Relaxed structures from a DFT study of Ir on Pb's site in PbS (Fm-3m)

They can include metastable forms and reference structures, such as a clean host or a free molecule. Learned potentials proposed many of the starting structures, and made any amorphous part.

A periodic cell (IrPb26S27, charge -2, net moment 1 μB), relaxed in DD-RSH-CAM:
54
Lattice="8.9129 0 -8.9129 0 8.9129 -8.9129 8.9129 8.9129 0" pbc="T T T"
Pb 8.946 6.009 -14.857
Pb 11.823 8.895 -14.858
S 11.809 11.889 -14.914
S 14.795 14.849 -14.898
Pb 11.925 14.853 -14.881
Pb 8.935 11.852 -14.834
S 8.858 8.937 -14.664
S 8.888 5.831 -11.951
S 11.935 8.858 -11.963
S 11.929 14.721 -12.041
Pb 6.018 5.933 -11.856
S 5.993 8.892 -11.908
Pb 8.893 8.906 -11.89
S 8.885 11.82 -11.894
Pb 11.928 11.817 -11.86
S 14.837 11.864 -11.929
Pb 14.886 8.884 -11.817
Pb 5.974 11.858 -11.825
Pb 9.011 14.872 -11.803
Pb 11.781 17.687 -11.804
Pb 8.96 2.909 -11.735
Ir 10.041 17.052 -9.609
S 11.857 5.926 -9.009
S 5.95 5.963 -8.956
S 11.796 11.839 -8.987
S 5.87 11.94 -8.952
Pb 11.845 14.909 -8.974
S 8.818 15.098 -8.987
Pb 5.994 2.968 -8.875
Pb 11.867 3.019 -8.891
S 8.834 3.185 -8.905
Pb 8.915 5.954 -8.883
Pb 14.89 6.054 -8.91
Pb 5.973 8.943 -8.916
Pb 11.882 8.931 -8.918
S 14.687 8.962 -8.921
Pb 8.941 11.924 -8.852
S 3.031 9.066 -8.839
S 8.799 9.097 -8.712
Pb 5.965 0.013 -5.957
S 5.875 2.986 -5.985
S 2.899 5.928 -6.027
S 8.84 5.95 -5.984
S 11.857 8.907 -6.037
Pb 2.982 2.95 -5.918
Pb 5.973 5.98 -5.929
S 5.876 8.923 -5.938
Pb 8.934 8.928 -5.902
Pb 5.981 11.872 -5.907
S 8.847 11.93 -5.942
S 2.932 2.92 -3.031
Pb 3.002 5.921 -2.964
S 5.904 5.9 -3.021
S 8.874 8.787 -2.696

A periodic cell (IrPb26S27, charge -3), relaxed in DD-RSH-CAM:
54
Lattice="8.9129 0 -8.9129 0 8.9129 -8.9129 8.9129 8.9129 0" pbc="T T T"
Pb 9.003 6.068 -14.863
Pb 11.837 8.897 -14.876
S 11.819 11.853 -14.904
S 14.817 14.892 -14.89
Pb 6.002 8.98 -14.832
S 8.856 9.007 -14.766
Pb 8.946 11.901 -14.812
Pb 14.909 11.923 -14.808
Pb 11.928 14.882 -14.838
S 11.931 14.755 -12.057
S 11.908 8.933 -11.953
S 8.867 5.938 -11.937
Pb 6.043 6.029 -11.853
S 5.953 8.969 -11.907
Pb 8.889 8.973 -11.887
Pb 11.89 11.833 -11.865
S 8.874 11.898 -11.91
S 14.81 11.916 -11.911
Pb 8.943 3.024 -11.788
Pb 11.931 5.961 -11.846
Pb 14.874 8.976 -11.819
Pb 5.996 11.942 -11.789
Pb 9.133 15.124 -11.57
Pb 11.66 17.66 -11.595
Ir 10.236 16.462 -9.197
S 11.854 5.935 -9.017
S 6.073 6.12 -8.973
S 11.701 11.77 -8.98
Pb 6.033 3.003 -8.855
Pb 11.816 3.035 -8.886
S 8.784 3.138 -8.928
Pb 8.943 6.003 -8.852
Pb 14.822 6.108 -8.865
Pb 11.863 8.915 -8.88
Pb 5.982 8.984 -8.915
S 8.802 9.02 -8.928
S 14.692 9.075 -8.92
Pb 8.912 11.887 -8.879
S 5.803 12.029 -8.928
Pb 3.198 5.745 -8.795
S 2.971 9.1 -8.842
S 8.696 14.812 -8.825
S 5.88 3.012 -5.957
S 2.96 5.865 -5.953
S 8.868 5.976 -5.975
S 11.85 8.895 -5.978
S 8.848 11.952 -5.964
S 5.869 8.966 -5.926
Pb 8.954 8.953 -5.945
Pb 2.988 2.926 -5.836
Pb 6.047 6.026 -5.831
S 8.839 9.029 -3.147
S 2.915 2.982 -3.008
S 5.904 5.976 -3.007

A periodic cell (IrPb26S27, charge +3, net moment 2 μB), relaxed in DD-RSH-CAM:
54
Lattice="8.9129 0 -8.9129 0 8.9129 -8.9129 8.9129 8.9129 0" pbc="T T T"
S 8.911 8.917 -15.408
Pb 14.843 11.903 -14.857
Pb 11.885 14.841 -14.863
S 14.892 14.882 -14.907
S 11.896 11.872 -14.849
Pb 5.957 5.933 -11.877
S 5.957 8.908 -11.877
Pb 8.933 8.918 -11.882
S 11.864 8.912 -11.866
Pb 11.89 11.903 -11.901
S 14.853 11.852 -11.893
S 11.838 14.882 -11.854
S 8.891 5.975 -11.847
S 8.897 11.835 -11.839
Pb 8.924 14.899 -11.833
S 8.916 2.404 -8.916
Pb 5.986 2.933 -8.911
S 5.988 5.974 -8.943
Pb 8.926 5.992 -8.907
S 11.834 5.988 -8.904
S 2.427 8.917 -8.921
Pb 5.954 8.919 -8.9
S 8.916 8.914 -8.917
Pb 11.879 8.91 -8.932
S 15.403 8.907 -8.916
S 5.994 11.836 -8.936
Pb 8.909 11.838 -8.924
S 11.84 11.85 -8.895
Pb 5.996 14.898 -8.908
Pb 11.847 14.894 -8.918
S 8.912 15.422 -8.921
Pb 5.956 0.001 -5.959
S 5.989 2.944 -5.983
Pb 8.906 2.929 -5.998
S 8.931 5.989 -5.999
Pb 2.933 8.914 -5.989
S 5.965 8.912 -5.972
Pb 8.9 8.911 -5.952
S 11.871 8.919 -5.96
S 8.939 11.849 -5.991
Pb 11.878 11.896 -5.955
Pb 8.914 14.892 -5.986
Pb 5.941 5.923 -5.929
S 2.975 5.971 -5.945
Pb 2.963 0.003 -2.962
Pb 5.948 2.988 -2.972
Pb 2.991 5.923 -2.977
S 5.931 5.952 -2.988
Pb 0.009 2.934 -2.932
S 2.937 2.944 -2.932
Pb 5.986 8.91 -2.933
S 8.918 8.908 -2.43
Pb 2.924 2.929 -0.014
Ir 8.915 8.914 -0.006

A periodic cell (IrPb26S27, charge -1, net moment 2 μB), relaxed in DD-RSH-CAM:
54
Lattice="8.9129 0 -8.9129 0 8.9129 -8.9129 8.9129 8.9129 0" pbc="T T T"
Pb 6.001 8.923 -14.875
S 11.833 11.879 -14.907
Pb 11.928 14.841 -14.874
S 14.822 14.865 -14.886
Pb 8.945 6.008 -14.834
Pb 11.852 8.899 -14.845
Pb 8.941 11.85 -14.842
S 8.889 8.933 -14.684
S 11.925 14.751 -11.985
Pb 6.016 5.935 -11.864
S 8.905 5.91 -11.921
S 5.963 8.892 -11.9
Pb 8.908 8.921 -11.897
S 11.923 8.857 -11.948
Pb 11.926 11.835 -11.859
S 8.894 11.877 -11.895
S 14.839 11.868 -11.907
Pb 11.874 17.73 -11.857
Pb 8.96 2.979 -11.768
Pb 14.856 8.906 -11.822
Pb 5.985 11.882 -11.831
Pb 9.025 14.865 -11.849
Ir 9.686 17.096 -9.705
S 11.878 5.902 -8.973
S 11.816 11.875 -8.965
Pb 6.013 2.953 -8.866
Pb 11.85 2.971 -8.892
S 8.856 3.18 -8.912
S 5.931 5.933 -8.943
Pb 8.929 5.939 -8.884
Pb 14.877 6.02 -8.889
S 2.832 8.911 -8.911
Pb 5.949 8.936 -8.9
Pb 11.9 8.922 -8.893
S 14.671 8.928 -8.919
S 5.869 11.914 -8.942
Pb 8.932 11.896 -8.856
Pb 11.903 14.861 -8.944
S 8.882 15.048 -8.923
S 8.752 9.078 -8.766
S 5.9 2.984 -5.972
S 2.931 5.925 -6.009
S 8.878 5.943 -5.974
S 11.861 8.897 -5.987
Pb 2.996 2.956 -5.909
Pb 5.984 5.963 -5.914
S 5.889 8.927 -5.929
Pb 8.928 8.93 -5.94
Pb 5.984 11.877 -5.907
S 8.871 11.92 -5.946
S 2.949 2.913 -3.016
Pb 3.015 5.921 -2.961
S 5.933 5.92 -2.991
S 8.884 8.927 -2.841

A periodic cell (IrPb26S27, net moment 3 μB), relaxed in DD-RSH-CAM:
54
Lattice="8.9129 0 -8.9129 0 8.9129 -8.9129 8.9129 8.9129 0" pbc="T T T"
Pb 6.022 8.918 -14.889
Pb 8.944 11.822 -14.866
S 11.838 11.895 -14.884
S 14.82 14.86 -14.899
Pb 8.941 5.984 -14.838
Pb 11.871 8.891 -14.804
Pb 11.923 14.832 -14.846
S 8.895 8.903 -14.673
S 11.876 14.775 -11.967
Pb 11.945 17.773 -11.963
Pb 5.981 5.922 -11.871
S 8.884 5.866 -11.933
S 5.942 8.89 -11.911
Pb 8.9 8.904 -11.908
S 11.903 8.859 -11.914
S 8.87 11.848 -11.91
Pb 11.929 11.859 -11.877
S 14.817 11.869 -11.922
Pb 8.96 14.756 -11.93
Pb 8.951 2.962 -11.774
Pb 14.846 8.903 -11.819
Pb 5.971 11.875 -11.841
Ir 9.768 17.185 -9.621
S 5.908 5.93 -8.957
S 11.863 5.94 -8.972
S 5.876 11.906 -8.951
S 8.896 15.125 -8.964
Pb 6.031 2.953 -8.877
Pb 11.878 3.035 -8.889
S 8.872 3.204 -8.934
Pb 8.93 5.936 -8.89
Pb 14.894 6.028 -8.894
Pb 11.92 8.923 -8.891
S 14.687 8.917 -8.932
S 2.85 9.004 -8.854
Pb 5.973 8.955 -8.884
S 11.816 11.888 -8.945
Pb 11.939 14.761 -8.915
Pb 8.919 11.89 -8.84
S 8.774 9.096 -8.749
S 5.903 2.975 -5.987
S 2.925 5.939 -5.999
S 8.868 5.928 -5.967
S 11.852 8.915 -5.959
S 8.873 11.909 -5.953
Pb 2.998 2.965 -5.909
Pb 5.977 5.954 -5.93
S 5.894 8.919 -5.946
Pb 8.92 8.938 -5.943
Pb 5.978 11.881 -5.912
S 2.923 2.914 -2.996
Pb 3.006 5.912 -2.963
S 5.911 5.925 -3.01
S 8.892 8.862 -2.757

A periodic cell (IrPb26S27, net moment 1 μB), relaxed in DD-RSH-CAM:
54
Lattice="8.9129 0 -8.9129 0 8.9129 -8.9129 8.9129 8.9129 0" pbc="T T T"
Pb 6.003 8.915 -14.887
Pb 8.948 11.825 -14.856
S 11.827 11.894 -14.887
Pb 11.938 14.846 -14.854
S 14.813 14.868 -14.915
Pb 8.95 5.975 -14.832
Pb 11.882 8.912 -14.801
S 8.904 8.895 -14.679
S 8.877 5.841 -11.985
S 11.871 14.77 -11.973
Pb 5.992 5.914 -11.88
S 5.947 8.881 -11.925
Pb 8.91 8.898 -11.916
S 11.917 8.864 -11.913
S 8.867 11.827 -11.915
Pb 11.937 11.846 -11.863
S 14.81 11.858 -11.927
Pb 8.97 14.762 -11.932
Pb 11.922 17.738 -11.906
Pb 8.958 2.94 -11.768
Pb 14.852 8.889 -11.819
Pb 5.971 11.86 -11.84
Ir 9.786 17.202 -9.491
S 8.841 15.219 -9.066
S 5.904 5.92 -8.979
S 11.851 5.965 -8.981
S 14.683 8.912 -8.951
S 5.879 11.895 -8.966
S 11.81 11.908 -8.961
Pb 6.022 2.948 -8.877
Pb 11.888 3.046 -8.866
S 8.875 3.193 -8.94
Pb 8.935 5.924 -8.893
Pb 14.858 6.038 -8.906
Pb 5.962 8.947 -8.89
Pb 11.913 8.925 -8.891
S 2.891 9.063 -8.862
Pb 11.935 14.813 -8.947
Pb 8.921 11.891 -8.829
S 8.789 9.126 -8.694
S 5.902 2.976 -5.998
S 2.919 5.947 -6.015
S 8.862 5.943 -6.013
S 5.89 8.921 -5.962
S 11.854 8.91 -5.952
S 8.872 11.9 -5.96
Pb 3.005 2.967 -5.901
Pb 5.966 5.951 -5.938
Pb 8.921 8.93 -5.93
Pb 5.992 11.871 -5.91
S 2.918 2.911 -3
Pb 3.016 5.906 -2.976
S 5.901 5.912 -3.032
S 8.912 8.778 -2.577
